First-principles data

crystal; space group; system; theory; remark; calculated band gap [eV]; experiment
In3Al3Sb2As4; P3m1; at 4 GPa; PBEsol+SOC; -; 0.15; -
Sr3La3P3TeSe2; Cm; -; DSH; -; 1.78; -
ordered Hf0.5Zr0.5S1.5Se0.5; Pm, #6; uniaxial [001] strain of -1%; TASK; -; 1.54; -
HfSnO4; Cmmm; -; DD-RSH-CAM; -; 5.55; -
ordered Cd0.2Zn0.8Se; I-4m2, #119; same cell size and shape as MgZn4Se5; hybrid DFT (HSE06); -; 2.15; Cd0.2Zn0.8Se (alloy, zincblende, F-43m): band gap 2.37 eV (film, 300 K, spectroscopic ellipsometry)
K2TiH6; P-62m, #189; same cell size and shape as K2HfH6; PBEsol+DMFT; -; 2.53; -
ScAgCr2O8; I-4m2; at 7.5 GPa; DD-r²SCANH; -; 1.49; -
PbCdSe2; R3m; on the lattice of HgCdSe2; AM05; -; 0.62; -
TiMo3Ga2C2; P3m1; -; hybrid DFT (HSE06); -; 0.00; -
Ba3ZnCdSb4; Cm; -; HSE12; -; 0.00; -
AgSO4; P-1; -; hybrid DFT (HSE06); doubtful; 0.99; -
chalcopyrite AgGaSe2; I-42d; -; r²SCAN0; -; 2.30; band gap 1.83 eV